Computed values

When Li2NiO3 (lithium nickel oxide) (space group C2/m) is calculated with r2SCAN+U, the total magnetic moment per atom is 0.0 Bohr magnetons per atom. When O7 Si2 Y2 (space group C2/c) is calculated with r2SCAN+rVV10, the average surface energy of the equilibrium crystal shape is 0.96 J m⁻², the area fraction of the dominant facet family in the Wulff shape is 46 %, the particle flatness (Wulff model) is 1.69, the particle elongation (Gibbs–Wulff construction) is 1.21, the sphericity (Wulff construction) is 0.83 and the formation energy at a particle size of 5 nm is -3.377 eV atom⁻¹. We ran r2SCAN+rVV10 on Sr6O5Cl2 (space group R-3m) and found that its bulk modulus B_0 is 50 GPa. When double perovskite NaBa2ReO6 is calculated with DFT-r2SCAN, the atomic volume is 14 Å³ per atom. Experiment gives it a volume of 14.18 Å³/atom (diffraction). We ran r2SCAN+rVV10 on AlGeSe (space group R-3m) and found that its atomic volume is 24 Å³ per atom. When Y2AgAuO4 (yttrium silver gold oxide) (space group P-6m2) is calculated with DFT-HSE06, the calculated electronic band gap is 3.4 eV. We ran DFT-r2SCAN on insizwaite (PtBi2) and found that its G-modulus is 35 GPa and its elastic modulus (E) is 92 GPa. When Os3Se8 (osmium selenide) (space group R-3) is calculated with DFT-r2SCAN, the bulk modulus B_0 is 99 GPa. When Mg1 O4 Si1 Zn1 (space group P4122) is calculated with DFT-HSE06, the calculated E_g^dir is 5.82 eV, the volumetric mass density is 4.53 g/cm3 and the energy relative to the most stable decomposition products is 71 meV per atom. We ran DFT-r2SCAN on Al18AsN17 (space group Pmc21) and found that its G-modulus is 121 GPa and its elastic modulus (E) is 301 GPa. When a neutral Zr vacancy in Zr3TeO8 (space group P21/c) (Zr-rich) is calculated with DFT-r2SCAN, the E_form is 11.5 eV. When As1 Rb1 S5 Se1 (space group Pmn21) is calculated with r2SCAN+rVV10, the atomic volume is 28 Å³ per atom. When Sc2O (scandium oxide) (space group P42/mnm) (face: (0 0 1)) is calculated with a learned potential, on slabs that it relaxed and DFT didn't, the weighted surface energy ⟨γ⟩ from the Wulff construction (slabs optimised with an ML potential, not with DFT) is 1.38 J m⁻², the fractional contribution of the dominant facet family to the Wulff surface area, using MLFF-relaxed rather than DFT-relaxed slabs is 50 %, the flatness of the Wulff polyhedron based on surface slabs relaxed only with a machine-learned force field is 1.01, the elongation of the equilibrium crystal shape from slabs relaxed with a machine-learned potential rather than DFT is 1, the sphericity Ψ of the Wulff construction from slabs optimized with a machine-learned interatomic potential and not with DFT is 0.95 and the Wulff area fraction of {001} from slabs relaxed with a machine-learned potential and not with DFT is 2 %. When Eu1 N1 Nd1 O1 (space group P4/mmm) is calculated with DFT-r2SCAN, the bulk modulus B_0 is 128 GPa. When the (211) surface of PtAlSi (space group F-43m) is calculated with DFT-r2SCAN, the γ_surf is 1.6 J m⁻². When AcRh2Ge (actinium rhodium germanide) (space group Cmcm) (treated as non-magnetic) is calculated with DFT-r2SCAN, the calculated electronic band gap is 0.0 eV.